Within LDA (VWN), 1T-cobalt ditelluride is found to have a computed E_gap of 0.0 eV. When CoTe2 (Pnnm) is measured, the band gap is 0 eV (a metal, no gap).

Within HSE06, the (110) surface of ClFNa₂ (P4/mmm, #123) (t_film = 13.3 Å) is found to have a computed E_gap of 6.7 eV.

Within HSE06@PBE, the (101̄0) surface of Cl₆SiZn (R3̄, #148) (t_film = 5.3 Å) (remark: doubtful: the cells may differ in a second way, such as a distortion that only some of them made, so their differences needn't come from the stated change) is found to have a computed E_gap of 4.2 eV.

The (100) surface of PdPtSn₈ (C222, #21) (t_film = 13.1 Å) was studied in LDA, where its computed E_gap equals 0.0 eV.